* RbMgBiCl6 in P312, at 3 GPa: DFT-r2SCAN calculated band gap 4.37 eV
* AgMnS2 in P6_3/mmc: DFT-r2SCAN (remark: doubtful: it relaxed to a cell whose proportions differ from the given one's by over 8%) density of states within about 0.2 eV of the Fermi level 0.416 states/eV per atom, spin polarisation near the Fermi level 100 %, largest spin moment on one atom 3.911 μB
* ordered PbCdS1.5Se0.5 in R3m: MACE-MPA-0+D3(BJ) (machine-learned potential) lowest optical phonon at the zone centre (negative if imaginary) 38.41 cm⁻¹
* NiCdF6 in R-3, +2% uniaxial strain along [0001], other dimensions held: DFT-PBEsol (remark: doubtful) hole mass (harmonic mean over directions) 4.274 m_e
* Ti4AlN3 in P6_3/mmc, (10-10) plane strained biaxially by +3%: GFN1-xTB (tight binding) energy relative to the unstrained cell 17.14 meV/atom, mean in-plane stress, positive in tension 8.470 GPa
* ordered In0.5Ga0.25Al0.25N in Amm2, +1% axial strain along [100] at fixed cross-section: BLYP+D3(BJ) calculated band gap 0.93 eV
* V5Ni in P6_3/mmc: MACE-MPA-0 (machine-learned potential) lowest optical phonon at the zone centre (negative if imaginary) 78.32 cm⁻¹
* NiZrGeAs in P4/nmm, +1.5% [110]/[001] shear strain: DFT-r2SCAN net moment 0.09 μB/atom
* rhombohedral Bi2Se3 in R-3m, +0.5% uniaxial strain along [11-20]: rev-vdW-DF2 volume 29.0 Å³/atom; vs measured: unstrained Bi2Se3 (R-3m): volume 28.38 Å³/atom (diffraction)
* MnRhCoGe in F-43m: MACE-MPA-0 (machine-learned potential) bulk modulus 204 GPa
* MnAlGe in I4mm: rSCAN volume 12.7 Å³/atom; vs measured: MnAlGe (P4/nmm): volume 15.15 Å³/atom (diffraction)
* CdZn5Se4Te2 in P31m: DFT-r2SCAN mean electron mass 0.12 m_e
* BaAgCuSb2 in P4/nmm: DFT-PBEsol (remark: without LO-TO splitting) top optical phonon 179 cm-1
* wadsleyite (Mg2SiO4), (001) plane strained biaxially by +3.6%: PET-OMAD-S (machine-learned potential) energy relative to the unstrained cell 23.67 meV/atom, mean in-plane stress, positive in tension 10.06 GPa
* ordered ZnS0.625Se0.25Te0.125 in P3m1, (0001) plane strained biaxially by +0.75%: DFT-r2SCAN onset of strong absorption (10 per μm) 3.499 eV, reflectance at 589 nm 20.86 %, refractive index at 589 nm 2.680, extinction coefficient at 589 nm 0.034, refractive index at 193 nm 2.320, extinction coefficient at 193 nm 2.237
* MnTiF6 in Fm-3m, (111) plane strained biaxially by -1%: DFT-PBEsol (remark: doubtful) hole mass (harmonic mean over directions) 1.379 m_e
* Ta5V3N6 in C2/m: r2SCAN+SOC energy of formation -1.06 eV/atom
* HgCdSTe in R3m, +2% biaxial strain in the (0001) plane, other dimensions held: DFT-PBEsol lowest optical phonon at the zone centre (negative if imaginary) 24.21 cm⁻¹
* La2FeIr4Ga3 in P-4m2: DFT-r2SCAN (remark: not the ground state) density of states within about 0.2 eV of the Fermi level 0.597 states/eV per atom, spin polarisation near the Fermi level -36.18 %, shear modulus (Hill average) 39.02 GPa, Young's modulus (Hill average) 107.3 GPa, elastic constant C11 188.9 GPa, elastic constant C12 111.9 GPa
* Ti4Ru3Cu in C2/m: BEEF-vdW (remark: doubtful: it includes the strain energy of another functional's geometry) energy relative to the Pmmm order 0.305 meV/atom
* Mg4La2NdCu4 in Immm: MACE-MPA-0 (machine-learned potential) (remark: doubtful: it relaxed to a cell whose proportions differ from the given one's by over 8%) lowest optical phonon at the zone centre (negative if imaginary) 54.50 cm⁻¹
* SnSi4Ge4C in Cm, (100) plane strained biaxially by +2.25%: GFN1-xTB (tight binding) volume 21.3 Å³/atom
* ReNb2WSe8 in Pmm2: r2SCAN+rVV10 density of states within about 0.4 eV of the Fermi level 0.262 states/eV per atom
* Hg3Be2Se4Te in Imm2: DFT-PBEsol volume 24.1 Å³/atom